First-principles data

Compound & Symmetry & System & Functional & Remark & Result & measured \\
\hline
mohite (dicopper tin trisulfide) & - & (010) surface, 5.7 Å slab & HSE06 & - & theoretical bandgap energy 0.77 eV & - \\
rhombohedral molybdenum disulfide & - & 2D sheet, number of layers: 1 & revPBE & - & electron affinity 4.10 eV & MoS2 (P63/mmc): electron affinity = 4 eV \\
Al2Cu & P-3m1 & - & EAM (force field) & doubtful: it relaxed to a cell whose proportions differ from the given one's by over 8% & volume 15.2 Å³/atom & Al2Cu (I4/mcm): volume = 14.96 Å³/atom (diffraction) \\
TaNbC2 & P4/mmm & (110) surface, 4.4 Å film & rev-vdW-DF2 & doubtful: it includes the strain energy of another functional's geometry & surface energy 2.07 J m-2 & - \\
Ga3Al2P4As & Imm2 & (100) surface, 5.9 Å film & PBE & - & electron affinity 4.94 eV & - \\
ordered Ge0.5Si2.5N4 & Pm & O_{N} defect (site 3 of 8), 1 out of 16 & PBE+D3 & doubtful & net spin magnetic moment per cell 0.500 μ_B; largest local magnetic moment (spin contribution) 0.071 μ_B & - \\
RuIr & P4/mmm & - & PBE & - & electronic density of states near the Fermi level (within about 0.2 eV) 0.938 states/eV per atom; mean carrier speed at the Fermi energy 6.667 10⁵ m/s & - \\
4H-ZnS & P63mc & In substituting for Zn (site 1 of 2), 6.25% In & PBE & doubtful: the moment doesn't fit the electron count, so bands are partly filled on this k-mesh & net spin magnetic moment per cell 0.667 μ_B; largest local magnetic moment (spin contribution) 0.127 μ_B & - \\
YInSc8Ga2N12 & C2/m & - & r²SCAN & - & effective mass of electrons 0.31 m₀ & - \\
D03 Mg3La & - & - & PBE & - & volume 26.4 Å³/atom & volume = 26.16 Å³/atom (diffraction) \\
HfSnS2Se2 & P2/m & sheet, 3 layers & PBE+D3(BJ) & - & work function Φ 5.93 eV & - \\
BiSbSeTe2 & R3m & 2D sheet, number of layers: 1 & SevenNet-0+D3(BJ) (machine-learned potential) & - & cleavage energy 0.47 J m-2 & - \\
AlInGa4As6 & C222 & - & PBE & doubtful: the gap is so narrow that the bands may be inverted & direction-averaged hole mass mh (harmonic mean) 0.050 m₀ & - \\
BiSbS3 & - & 2D sheet & LDA & - & theoretical maximum gap around the Fermi energy 0.555 eV; theoretical energy gap between occupied and unoccupied states 0.555 eV & - \\
CuPt-ordered Ga0.5In0.5As (11-20) surface & - & 6.2 Å slab & LDA & - & valence band maximum below the vacuum level 5.21 eV & - \\
zinc-blende GaP & F-43m & Ge substituting for P, 1 in 16 & PET-MAD-S 1.6 (machine-learned potential) & - & substitution energy E_sub 1.67 eV & - \\